Calculated properties

CuLaS2 in R-3m / PBE / calculated band gap Eg 2.2 eV
AlGaBAs3 in P3m1 / HSE03 / calculated band gap Eg 0.8 eV
Al5Ni in P4/mmm / LDA / calculated band gap Eg 0.0 eV
germanium-I, +1.5% biaxial strain in the (001) plane / PW91 / calculated band gap Eg 0.0 eV
WHfN in P3m1 / PW91 / calculated band gap Eg 0.0 eV
InAlN2 in R-3m, +3.38% shear strain between [1-100] and [0001] / HSE06@PBE / calculated band gap Eg 3.0 eV [observed: Al0.5In0.5N (alloy, wurtzite, P63mc): optical gap 2.56 eV (film, sputtered on sapphire, degenerate n-type 10^20-10^21 cm-3, Burstein-Moss shifted)]
lanthanum bromide (LaBr3) in P6_3/m, on the lattice of LaCl3 / HSE06@PBE / calculated band gap Eg 4.7 eV [observed: LaBr3 (phase not stated): band gap 5.9 eV (10 K, Ce-doped, approximate determination, VUV luminescence excitation)]
boron nitride (BN) in F-43m, +2.4% uniaxial strain along [110] / PBEsol / calculated band gap Eg 3.9 eV [observed: unstrained BN (zincblende, F-43m): band gap 6.4 eV (300 K, indirect)]
Al2GaSbAs2 in I-4m2 / r²SCAN / calculated band gap Eg 1.4 eV
AgScO2 in P63/mmc / HSE03 / calculated band gap Eg 3.4 eV [observed: AgScO2 (R-3m): optical gap 3.8 eV (powder, diffuse reflectance)]
vacancy-ordered double perovskite rubidium hexachlorostannate, at 1.5 GPa / GW (G₀W₀@PBE) / calculated band gap Eg 4.8 eV [observed: Rb2SnCl6 (Fm-3m) at ambient pressure: optical gap 4.42 eV (powder, diffuse reflectance)]
SrCaFe4As4 in Cmmm / LDA / calculated band gap Eg 0.0 eV
LiPt7 in Fm-3m, on the lattice of Pt7Cu / LDA / calculated band gap Eg 0.0 eV
δ-SnAu in P6_3/mmc, +2% biaxial strain in the (11-20) plane / PBEsol / calculated band gap Eg 0.0 eV [observed: unstrained SnAu (B8_1, P63/mmc): band gap 0 eV (a metal, no gap)]
L10 GaTi in P4/mmm, on the lattice of TiAl / PBEsol / calculated band gap Eg 0.0 eV
Cu2BrCl in P-4m2 / r²SCAN / calculated band gap Eg 1.0 eV
Ga2Li3 in R-3m / revPBE / calculated band gap Eg 0.0 eV
vanadium diantimonide (VSb2) in I4/mcm, on the lattice of TiSb2 / r²SCAN / calculated band gap Eg 0.0 eV
Co2YSi2 in I4/mmm / r²SCAN+rVV10 / calculated band gap Eg 0.0 eV
ordered In0.5Ga0.5P in P3m1 / HSE06@PBE / calculated band gap Eg 1.4 eV [observed: In0.5Ga0.5P (phase not stated): band gap 1.83 eV (p-type layer in tandem cell)]
ordered Mg0.75Zn0.25O in Pm-3m, -1% biaxial strain in the (001) plane / PBEsol / calculated band gap Eg 2.2 eV
alpha-quartz SiO2 in P3121, -1% biaxial strain in the (0001) plane / HSE06@PBE / calculated band gap Eg 7.7 eV [observed: unstrained SiO2 (quartz, P3121): band gap 9.0 eV (approximate)]
rutile tin dioxide in P4_2/mnm, at 4 GPa / HSE06@PBE / calculated band gap Eg 3.0 eV [observed: SnO2 (P42/mnm) at ambient pressure: band gap 3.6 eV (300 K, optical)]
wurtzite zinc oxide in P6_3mc / PBE / calculated band gap Eg 0.7 eV [observed: band gap 3.37 eV (wurtzite, bulk)]